Crystal & Space group & System & experiment & Theory & Remark & Result \\
\hline
monoclinic ordered Zr$_{0.5}$Ti$_{0.5}$Si & P2$_1$/m & - & - & PBEsol & - & electronic density of states near the Fermi level (within about 0.2 eV) 0.297 states/eV per atom \\
germanium monosulfide (GeS) & - & nanosheet, +2% biaxial strain in its plane & - & PBE & - & ⟨d$_{NN}$⟩ 2.418 Å; distance between the outermost atomic planes 2.550 Å; min. S–1NN distance 2.418 Å; longest center-to-vertex distance in the S coordination polyhedron 2.489 Å \\
tetragonal CdHfAs$_2$O$_8$ & I$\bar{4}$m2 & - & - & PBEsol & - & lattice parameter a 6.882 Å; length of lattice vector c 6.165 Å; volumetric mass density 6.469 g cm⁻³; ⟨d$_{NN}$⟩ 1.793 Å; min. O–1NN distance 1.710 Å; longest center-to-vertex distance in the O coordination polyhedron 1.713 Å \\
VSnS$_4$ & - & nanosheet, -2% uniaxial strain in its plane, at right angles to a shortest lattice vector & - & PBE & - & total magnetic moment per atom 0.1 μB/atom \\
monoclinic ordered W$_{0.5}$Mo$_{0.5}$SSe & Pm & - & - & PBE+D3(BJ) & doubtful & electron effective mass m* 0.57 m₀ \\
orthorhombic bismuth oxide (Bi$_2$O$_3$) & Fdd2 & - & Bi2O3 (P-421c): volume = 16.91 Å³/atom (diffraction) & PET-MAD-S 1.6 (machine-learned potential) & - & volume per atom 17 Å³ per atom \\
orthorhombic CdZnSnO$_4$ & Pmma & +3% uniaxial strain along [001] & - & PBEsol & - & calculated E$_{gap}$ 0.3 eV \\
NbMoTe4 & Pmma & at 2 GPa & - & PBEsol & doubtful & electronic density of states near the Fermi level (within about 0.4 eV) 0.529 states/eV per atom \\